First-principles data

K9HC13O(OH)8 (space group P-1, no. 2); r²SCAN; calculated least direct gap 0.51 eV
(001)-oriented ThSiSe surface (space group I4/mmm, no. 139); r²SCAN (remark: on (001), nearest to Se and Th); barrier to splitting gaseous H2 in r2SCAN 2.13 eV; transition-state energy for splitting H2 in r2SCAN 2.13 eV; energy of H2's fragments side by side in r2SCAN 2.04 eV
CaSe (calcium selenide) (space group P63/mmc, no. 194); r²SCAN; shear modulus 34 GPa; Young's modulus 83 GPa
Ba2CdAs2 (space group Pnma, no. 62); r²SCAN; formation energy -1.15 eV/atom
Cu5SiAsS7 (space group P21, no. 4); HSE; calculated least direct gap 1.46 eV; calculated band gap with spin-orbit coupling 1.46 eV
(100)-oriented CaCoSi2 surface (space group Cmcm, no. 63), spin polarisation off; r²SCAN; work function 3.89 eV
BiRhO3 (space group Cmcm, no. 63); HSE; calculated least direct gap 2.32 eV; calculated band gap with spin-orbit coupling 1.95 eV; density 9.91 g/cm³; energy above competing phases 1 meV/atom [observed: BiRhO3 (Pnma): band gap = 1.3 eV (powder, diffuse reflectance)]
Li2Cr2O7 (space group P-1); r2SCAN+rVV10; volume 12.8 Å³/atom
C53O (space group F-43m, no. 216); HSE; magnetic moment 0.00 μB/atom
(101)-oriented Lu6Y6Ni2CuGa3Ge6 surface (space group Pm, no. 6); RPBE (remark: on the second side of (101), next to Ga and Lu); energy of N2's fragments side by side in RPBE -3.56 eV
(001)-oriented CrNb2SiO10 surface (space group P-4, no. 81); r2SCAN+rVV10; semilocal ionisation energy 8.70 eV; semilocal electron affinity 7.60 eV
Hf3TaC4 (space group Pm-3m, no. 221); r²SCAN; bulk modulus 269 GPa